Computed values

mBJ gives spinel Ge3N4 (ε_biax = -2.4% in the (110) plane) a harmonic mean of the directional hole effective masses of 0.946 m_0 and a median optical excitation energy of 9.850 eV. HSE06 gives Cd2Al (Immm) a N(E) within ~0.2 eV of E_F of 0.279 states/eV per atom and a mean carrier speed at the Fermi energy of 14.36 10⁵ m/s. OFR2 predicts that Sc5RhAu4 (P4/mmm) (remark: doubtful: it includes the strain energy of another functional's geometry) has a formation energy of -0.8 eV atom⁻¹. rev-vdW-DF2 predicts that Hf3SSe3Te2 (Cm) (uniaxial [010] strain of -0.75%) has a N(E) within ~0.2 eV of E_F of 0.149 states/eV per atom, a ΔE vs. the undeformed cell of 0.447 meV/atom and a stress along the uniaxial loading direction (positive for tension) of -0.607 GPa. M06-2X gives MgPb2S2Se (I4mm) a calculated E_g (direct) of 3.800 eV. BEEF-vdW gives InB3NP3 (Pm) (constrained to the GaB3NP3 lattice) a R at 589 nm of 29.04 %, a refractive index at a wavelength of 589 nm of 3.231, a k at 589 nm of 0.559, a refractive index at a wavelength of 193 nm of 2.488 and a k at 193 nm of 2.874. DD-RSH-CAM predicts that N (C2/m) (2 GPa) has a calculated E_g (direct) of 14.34 eV. Experiment gives N2 (Pa-3) an optical gap of 8.5 eV (film, 6 K, VUV absorption). MACE-MPA-0 (machine-learned potential) gives ScBiGa2O6 (P-3) a formation energy of -2.3 eV atom⁻¹.